First-principles data

1. Cs<sub>4</sub>RuO<sub>4</sub> [#12]: HSE06 formation energy from the elements -1.2 eV/atom
2. Zr<sub>3</sub>Ag [#223]: GGA-PBEsol average DOS within approximately ±0.4 eV of the Fermi level 1.139 states/eV per atom
3. Mn<sub>3</sub>N<sub>2</sub> [#139]: r²SCAN (remark: not the ground state) average DOS within approximately ±0.4 eV of the Fermi level 0.546 states/eV per atom, spin polarisation near the Fermi level -3.32 %, maximum site-projected spin moment 3.115 Bohr magnetons [experiment: ordered moment = 3.4 μB (for Mn, 11 K, neutron powder diffraction)]
4. AuAg<sub>5</sub>Zn<sub>6</sub> [#65], Ga<sub>Zn</sub> defect (next to 6 Ag and 2 Au), substitution level 1/18: r²SCAN energy of substitution 0.2 eV
5. TiMn<sub>4</sub>Te<sub>4</sub> [#87]: r²SCAN (remark: doubtful: it includes the strain energy of another functional's geometry) mixing enthalpy with respect to I4/m Ti<sub>5</sub>Te<sub>4</sub> and I4/m Mn<sub>5</sub>Te<sub>4</sub> -129.6 meV atom⁻¹
6. ScPt<sub>5</sub>As [#123]: HSE06 (remark: doubtful: the average over energy may be far from the value at the Fermi level itself, and can even change the other way) average DOS within approximately ±0.4 eV of the Fermi level 0.178 states/eV per atom
7. NbRh [#123]: PBEsol+DMFT largest persistent d-electron local moment in the paramagnet 0.136 Bohr magnetons, maximum equal-time d-shell moment 1.728 Bohr magnetons
8. Se [#20]: r²SCAN+D3(BJ) (remark: doubtful: it relaxed to a cell whose proportions differ from the given one's by over 8%) calculated energy band gap 1.5 eV [experiment: Se (P3121): band gap = 1.8 eV (298 K)]